Simulation summary

1. VGe₂Sb [#160], -0.8% equibiaxial strain in (0001): GGA-PBEsol calculated band gap 0.00 eV
2. PbBiFeTiO₆ [#44], -1.5% equibiaxial strain in (100): GGA-PBEsol mean electron mass 1.48 electron masses
3. SnSi₃C₂Ge₂ [#6]: LAK (remark: doubtful: it includes the strain energy of another functional's geometry) energy of formation 0.33 eV per atom
4. MnFeTe₂, free-standing 2D crystal, uniaxially strained in-plane by -2%, normal to a shortest lattice vector: SevenNet-0 (machine-learned potential) energy relative to the unstrained cell 1.705 meV/atom, uniaxial stress, positive in tension -0.765 N/m
5. AlBAs₂ [#187]: TPSS (remark: doubtful) density of states within about 0.2 eV of the Fermi level 0.048 states/eV per atom
6. Zn₂GeSiN₄ [#7], +2.4% strain along the [001] axis, no transverse cell relaxation: GGA-PBEsol energy relative to the unstrained cell 6.386 meV/atom, uniaxial stress, positive in tension 8.019 GPa
7. B₂AsSb [#156]: r2SCAN+rVV10 calculated smallest direct gap 1.247 eV
8. CdHgBe₂S₄ [#156]: GGA-PBE lattice constant a 3.785 Å, lattice constant c 12.88 Å, density 4.771 g/cm³, mean distance to the nearest neighbour 2.223 Å
9. CoZn2O3 [Cm]: DFT-LDA net moment 0.00 μB per atom
10. Ge₄SSeTe₂ [#6], -2.4% equibiaxial strain in (001): optB88-vdW volume 26.5 Å³ per atom
11. Cd3Zn5S8 [P3m1], +3% uniaxial strain along [1-100]: r2SCAN+D4 calculated smallest direct gap 1.686 eV
12. ZnGa₂As₂ [#65], constrained to the MgGa₂As₂ lattice: DFT-LDA (remark: doubtful: the k-mesh, or the interpolation on it, may be too coarse) density of states within about 0.2 eV of the Fermi level 0.433 states/eV per atom
13. BeTeO₄ [#82]: GGA-PBEsol elastic constant C33 41.20 GPa, elastic constant C44 16.80 GPa, Poisson's ratio (Hill average) 0.188, longitudinal speed of sound in a polycrystal 3.466 km/s, transverse speed of sound in a polycrystal 2.149 km/s, elastic Debye temperature 286.3 K
14. Si₄CSn₃ [#6], uniaxial [010] strain of +1%: PET-MAD-S 1.6 (machine-learned potential) volume 22.0 Å³ per atom
15. indium monosulfide [#12]: PBE+D3(BJ) energy of formation -0.61 eV per atom [experiment: InS (Pnnm): formation enthalpy = -138.1 kJ/mol (298.15 K)]
16. RhPtAl₂ [#12]: GGA-PBEsol transverse speed of sound in a polycrystal 2.599 km/s, elastic Debye temperature 358.2 K
17. Ti₃Al₅ [#47]: EAM (force field) volume 16.6 Å³ per atom
18. MoPtSe4 [P2/m]: GGA-PBEsol (remark: not the ground state) net moment 0.00 μB per atom
19. ZnNi₂O₄ [#88]: GGA-PBEsol lattice constant a 5.780 Å, lattice constant c 8.130 Å, density 6.035 g/cm³, mean distance to the nearest neighbour 1.930 Å, shortest distance from Ni to another atom 1.926 Å
20. Al₃S₄ [#227], shear strain of +1.12% between the [001] and [110] directions: PET-MAD-S 1.6 (machine-learned potential) energy relative to the unstrained cell 0.331 meV/atom, shear stress 0.514 GPa
21. Ba2ZrTiO6 [Fm-3m]: r²SCAN calculated band gap 2.71 eV [experiment: Ba2ZrTiO6 (alloy, Pm-3m): band gap = 3.3 eV (diffuse reflectance)]
22. CrTiCO [#8], constrained to the CrTiCN lattice: GGA-PBEsol net moment 0.00 μB per atom
23. SbFeO₃ [#161], AFM stacking of FM (0001) layers: DFT-LDA volume 11.5 Å³ per atom
24. Ti₃VC₂N₂ [#8], -2.4% equibiaxial strain in (001): GFN1-xTB (tight binding) volume 8.7 Å³ per atom
25. AuSb3 [P4/mmm], on the lattice of AuBi3: optB88-vdW (remark: doubtful) density of states within about 0.2 eV of the Fermi level 0.525 states/eV per atom, mean Fermi velocity 9.629 10⁵ m/s
26. TiRu [P4/nmm], on the lattice of TiCu: PBE+SOC density of states within about 0.2 eV of the Fermi level 0.808 states/eV per atom, mean Fermi velocity 3.337 10⁵ m/s
27. NaHF2 [R-3m], -1.2% uniaxial strain along [0001]: MACE-MPA-0 (machine-learned potential) volume 12.6 Å³ per atom [experiment: unstrained NaHF2 (R-3m): volume = 11.98 Å³/atom (diffraction)]
28. SnSi₂GeO₈ [#3]: MACE-MPA-0 (machine-learned potential) energy of formation -2.18 eV per atom
29. Sn₂SSe [#38], -1.5% equibiaxial strain in (001): HSE06@PBE calculated band gap 0.31 eV
30. wurtzite cadmium sulphide: PBE+D3(BJ) energy of formation -0.68 eV per atom [experiment: formation enthalpy = -0.839 eV/atom (hexagonal)]
31. Zr5CuSn3 [P63/mcm], +1.5% uniaxial strain along [0001]: GGA-PBEsol volume 20.7 Å³ per atom
32. Al₃Ni₂ [#166]: GGA-PBEsol density of states within about 0.2 eV of the Fermi level 0.627 states/eV per atom